DFT results

Compound, Symmetry, lab value, Theory, Remark, Enthalpy of formation [eV/atom]
Pt2Si, P63/mmc, "Pt2Si (I4/mmm): formation enthalpy = -190 kJ/mol (298.15 K, calorimetry)", r²SCAN, -, -0.44
MoRu4Al3, Cmmm, -, r²SCAN, -, -0.64
ZnSc2Zr, P4/mmm, -, SevenNet-l3i5 (machine-learned potential), -, -0.16
tetragonal AgPd2Mg, "P4/mmm, No. 123", -, RPA@r2SCAN, -, -0.47
CCl3F3Ge, C2/m, -, rVV10, -, -1.30
cubic lead manganese tungstate (Pb2MnWO6), "Fm-3m, No. 225", -, r²SCAN, -, -1.88
tetragonal Sn3Au4Sb, "I4/mmm, No. 139", -, LDA, doubtful: it includes the strain energy of another functional's geometry, -0.14
tetragonal Au2KP, "I-42d, No. 122", -, HSE06, doubtful, -0.41
tetragonal CuRu4Nb3, "I4/mmm, No. 139", -, GGA-PBEsol, -, -0.21
trigonal CrRuTlO6, "P312, No. 149", -, GGA-PBEsol, doubtful, -1.22
orthorhombic Pd4SiGe3, "Pmm2, No. 25", -, optB86b-vdW, doubtful: it includes the strain energy of another functional's geometry, 0.39
tetragonal CuBGeS4, "I-4, No. 82", -, PET-MAD-S 1.6 (machine-learned potential), -, -0.48
hexagonal AlNiLa, "P-62m, No. 189", -, MACE-MPA-0 (machine-learned potential), -, -0.52
hexagonal NbLiS2, "P-6m2, No. 187", -, GGA-PBEsol, -, -1.39
trigonal Sn2In3Co4Sb, "P3m1, No. 156", -, PET-OMat-S (machine-learned potential), -, 0.07
tetragonal CrCa2O4, "I4/mmm, No. 139", -, r²SCAN, -, -2.83
orthorhombic Cd2Mg2SeTe3, "Amm2, No. 38", -, GGA-PBEsol, -, -0.66
SnZn3, Pm-3m, -, SevenNet-0 (machine-learned potential), -, 0.11
tetragonal Cd3Be2SSe4, "I-4m2, No. 119", -, GGA-PBEsol, -, -0.61
rhombohedral ScBiTe3, "R3m, No. 160", -, GGA-PBEsol, -, -0.34
tetragonal Pb2Pt2La, "P4/nmm, No. 129", -, r²SCAN, -, -0.66
Zr2NbSb, P4/mmm, -, RPA@r2SCAN, -, -0.47
trigonal Re2Sn2STe7, "P3m1, No. 156", -, rVV10, -, 0.12
monoclinic Al2Ga3N3P2, "Cm, No. 8", -, PET-OMat-S (machine-learned potential), -, -0.54
trigonal Ni2Co6SiGe3, "P3m1, No. 156", -, LDA, doubtful: it includes the strain energy of another functional's geometry, -0.31
orthorhombic Al6Mn5, "Immm, No. 71", -, rev-vdW-DF2, doubtful: it includes the strain energy of another functional's geometry, -0.19
trigonal Mo3SnS2Se6, "P3m1, No. 156", -, GGA-PBEsol, doubtful: it includes the strain energy of another functional's geometry, -0.54
monoclinic SnSi7C2, "Cm, No. 8", -, mBEEF, doubtful: it includes the strain energy of another functional's geometry, 0.26
tetragonal Cu2BaGeS4, "I-42m, No. 121", -, r²SCAN, -, -0.92
orthorhombic Sc2S2Se, "Immm, No. 71", -, MS-PBEl, -, -1.91
triclinic Zn2Au3Cu3Ba8, "P1, No. 1", -, LDA, doubtful: it includes the strain energy of another functional's geometry, -0.15
orthorhombic GeSi4C7, "Amm2, No. 38", -, mBEEF, doubtful: it includes the strain energy of another functional's geometry, 0.99